{"formula": "TiWCu6", "sg": "Pmm2", "xc": "r2SCAN", "volume [Å³/atom]": 12.6}
{"formula": "manganese(II) sulfide", "sg": "R-3m", "case": "-1.5% isotropic strain within the (0001) plane", "xc": "PET-OMat-S (machine-learned potential)", "highest zone-centre vibration of the computed cell [cm⁻¹]": 279.9}
{"formula": "NaLaTi2O6", "sg": "Pmm2", "xc": "r2SCAN", "remark": "doubtful: it includes the strain energy of another functional's geometry", "formation energy [eV/atom]": -3.37}
{"formula": "CsCl-type ruthenium aluminide", "xc": "RPBE", "elastic constant C44 [GPa]": 121.7, "Poisson's ratio (Hill average)": 0.275, "longitudinal speed of sound in a polycrystal [km/s]": 6.593, "transverse speed of sound in a polycrystal [km/s]": 3.674, "elastic Debye temperature [K]": 508.1, "measured": "Poisson's ratio 0.28 (polycrystal, experimental column of Table 8)"}
{"formula": "GeSnO2", "sg": "P4mm", "case": "pressure: 2 GPa", "xc": "PBE+D3", "calculated band gap [eV]": 0.36}
{"formula": "Sr2ZrNbO6", "sg": "P4/mmm", "xc": "LDA", "remark": "doubtful: it includes the strain energy of another functional's geometry", "formation energy [eV/atom]": -3.54}
{"formula": "InGaAsSb", "sg": "Pmm2", "case": "+2.4% isotropic strain within the (100) plane", "xc": "r2SCAN", "volume [Å³/atom]": 29.7}
{"formula": "CdHgCu2S4", "sg": "P3m1", "xc": "PBEsol", "volume [Å³/atom]": 20.5}